Compound & Space group & System & experiment & Functional & Remark & Result \\
\hline
tetragonal Ta$_{3}$V$_{5}$ & P4/mmm, no. 123 & - & - & LDA & - & density of states within about 0.2 eV of the Fermi level 1.620 states/eV per atom \\
tetragonal MnK$_{3}$O$_{4}$ & I$\bar{4}$2m, no. 121 & - & - & TM & doubtful: it includes the strain energy of another functional's geometry & energy of formation -1.71 eV per atom \\
TiBr2I2 & Cmmm & +1.8% shear strain between [001] and [100] & - & HSE06+D3 & - & calculated band gap 1.28 eV \\
tetragonal Ga$_{4}$Cr$_{3}$Mn & P4/mmm, no. 123 & - & - & PBEsol+DMFT & - & largest lasting moment of a d shell in the paramagnet 2.741 μB; largest instantaneous moment of a d shell 3.196 μB \\
orthorhombic N$_{3}$Cl & Cmc2$_{1}$, no. 36 & P = 1 GPa & - & DD-r²SCANH & - & calculated smallest direct gap 5.559 eV \\
HgTa2O6 & P42/mnm & +1.5% biaxial strain in the (001) plane & - & SevenNet-l3i5 (machine-learned potential) & - & energy relative to the unstrained cell 4.200 meV/atom; mean in-plane stress, positive in tension 3.405 GPa \\
orthorhombic CoGe$_{2}$ & Cmce, no. 64 & - & - & PBEsol & - & energy of formation -0.24 eV per atom \\
tetragonal IrPtBaGe$_{2}$ & I$\bar{4}$m2, no. 119 & - & - & HSE06 & - & density of states within about 0.2 eV of the Fermi level 0.306 states/eV per atom \\
orthorhombic Sn$_{2}$BiScSr$_{2}$O$_{9}$ & Cmmm, no. 65 & - & - & PBEsol & - & onset of strong absorption (10 per μm) 2.985 eV; reflectance at 589 nm 19.38 %; refractive index at 589 nm 2.573; extinction coefficient at 589 nm 0.000; refractive index at 193 nm 2.169; extinction coefficient at 193 nm 1.250 \\
cubic AgNi$_{4}$Se$_{8}$ & F$\bar{4}$3m, no. 216 & - & - & PET-OMat-S (machine-learned potential) & - & longitudinal speed of sound in a polycrystal 3.746 km/s; transverse speed of sound in a polycrystal 1.803 km/s; elastic Debye temperature 219.7 K \\
rhombohedral Bi$_{2}$Li$_{4}$Ba & R$\bar{3}$m, no. 166 & - & - & PBEsol & - & hole mass (harmonic mean over directions) 0.197 m_e \\
tetragonal CrBaO$_{4}$ & I4$_{1}$/a, no. 88 & - & - & LDA & - & hole mass (harmonic mean over directions) 2.491 m_e \\
Zr2MnSi2 & C2/m & - & - & MACE-MPA-0 (machine-learned potential) & - & volume 16.5 Å³ per atom \\
orthorhombic SnAu$_{2}$SrSe$_{4}$ & I222, no. 23 & - & - & r2SCAN & - & mean electron mass 0.41 electron masses \\
tetragonal GaCdZnLiSe$_{4}$ & I$\bar{4}$, no. 82 & (110) biaxial strain, ε = +0.75% & - & B1WC & - & calculated smallest direct gap 2.357 eV \\
orthorhombic Na$_{4}$C$_{4}$P$_{3}$N & Pmm2, no. 25 & - & - & HSE06 & - & volume 20.9 Å³ per atom \\
rhombohedral Cr$_{2}$Sr$_{3}$C$_{8}$ & R$\bar{3}$m, no. 166 & - & - & r2SCAN & doubtful: the average over energy may be far from the value at the Fermi level itself, and can even change the other way & density of states within about 0.4 eV of the Fermi level 0.559 states/eV per atom \\
triclinic C$_{8}$H$_{14}$O$_{4}$ & P1, no. 1 & P = 0.5 GPa & - & rVV10 & - & calculated band gap 4.94 eV \\
Ag2Te2Se & C2/m & -3% biaxial strain in the (001) plane & - & LAK & - & calculated band gap 0.00 eV \\
tetragonal K$_{4}$OBr$_{2}$ & I4/mmm, no. 139 & - & - & vdW-DF-cx & - & mean electron mass 0.39 electron masses \\
cubic NiCr$_{4}$InSe$_{8}$ & F$\bar{4}$3m, no. 216 & - & - & LDA & doubtful: it includes the strain energy of another functional's geometry & energy of formation -0.31 eV per atom \\
orthorhombic Al$_{6}$CuNi$_{3}$Pt$_{2}$ & Amm2, no. 38 & - & - & r2SCAN & - & density of states within about 0.4 eV of the Fermi level 0.316 states/eV per atom \\
tetragonal TiPt$_{4}$CoRu$_{2}$ & P4/mmm, no. 123 & - & - & HSE06 & not the ground state; doubtful & volume 14.5 Å³ per atom \\
tetragonal PdTiSc$_{2}$ & P4/mmm, no. 123 & - & - & r2SCAN & - & density of states within about 0.2 eV of the Fermi level 1.135 states/eV per atom; mean Fermi velocity 2.576 10⁵ m/s; shear modulus (Hill average) 43.49 GPa; Young's modulus (Hill average) 113.1 GPa; elastic constant C11 158.8 GPa; elastic constant C12 61.79 GPa \\
tetragonal Ni$_{3}$Rh$_{3}$IrMo & P$\bar{4}$m2, no. 115 & - & - & r2SCAN & without LO-TO splitting & top optical phonon 236 cm⁻¹ \\
orthorhombic Hg$_{2}$Mg$_{3}$S$_{4}$Te & Imm2, no. 44 & - & - & r2SCAN & - & hole mass (harmonic mean over directions) 0.516 m_e \\
tetragonal Al$_{2}$Ni$_{5}$Cu & I4/mmm, no. 139 & - & - & PET-OMat-S (machine-learned potential) & - & energy of formation -0.42 eV per atom \\
monoclinic Al$_{4}$Pt$_{2}$Pd & C2/m, no. 12 & - & - & SevenNet-0 (machine-learned potential) & - & lowest optical phonon at the zone centre (negative if imaginary) 57.42 cm⁻¹ \\
SiC & P-4m2 & - & SiC (R3m): volume 10.33 Å³/atom (diffraction) & r2SCAN & - & volume 10.6 Å³ per atom \\
cubic Ni$_{4}$PdTi & F$\bar{4}$3m, no. 216 & [001] axis strained uniaxially by +2.4% & - & PBEsol & - & volume 11.9 Å³ per atom \\
tetragonal Al$_{2}$Ga$_{5}$Sb$_{7}$ & I$\bar{4}$m2, no. 119 & - & - & PBEsol & - & energy of formation -0.11 eV per atom \\
Al2Hf2O7 & C2/m & - & - & r²SCAN50 & - & calculated smallest direct gap 8.597 eV \\